crystal	symmetry	case	expt.	method	remark	atomic volume [Å³ per atom]
Au3 Bi4 La3	I-43d	-	-	PET-OMat-S (machine-learned potential)	-	28.4
Cu2 La3 Li4	C2/m	-	-	DFT (r2SCAN)	-	24.9
As2 Au1 Cs5	R-3m	-	-	DFT (r2SCAN)	-	40.4
Br3 Cl3 K2 S1	Fmm2	-	-	DFT (r2SCAN)	-	28.3
Cu2 Mg1 O3	Cmmm	-	Cu2 Mg1 O3 (Pmmn): volume = 9.94 Å³/atom (diffraction)	DFT-PBEsol	-	10.3
Ir1 Mg1 Ru1 Sn1	F-43m	-	-	DFT (LDA)	-	15.0
U2Ni3Al	P63/mmc	+1.6% uniaxial strain along [11-20]	-	DFT (r2SCAN)	doubtful	15.2
Hf1 Nb1 Ni1 Ru1	P4mm	-	-	SevenNet-l3i5 (machine-learned potential)	-	16.5